LDA run on AlSb in F-43m finished: volume = 28 Å³ per atom [lab value: volume = 28.86 Å³/atom (diffraction)]
MACE-MPA-0+D3(BJ) (machine-learned potential) run on rocksalt BaO finished: longitudinal speed of sound in a polycrystal = 4.420 km/s, transverse speed of sound in a polycrystal = 2.459 km/s, elastic Debye temperature = 294.2 K [lab value: longitudinal speed of sound = 4.523 km/s (rock salt, 298 K, adiabatic, Hill average of single-crystal constants, ultrasonic pulse), transverse speed of sound = 2.476 km/s (rock salt, 296 K, adiabatic, Hill average of single-crystal constants, ultrasonic pulse), Debye temperature = 320 K]
LDA run on alpha-PbO in P4/nmm (remark: doubtful: it includes the strain energy of another functional's geometry) finished: energy of formation = -1.3 eV per atom [lab value: formation enthalpy = -52.4 kcal/mol (red, 298 K)]
PET-MAD-S 1.6+D3(BJ) (machine-learned potential) run on 2H-SnS2 in P-3m1 finished: volume = 23 Å³ per atom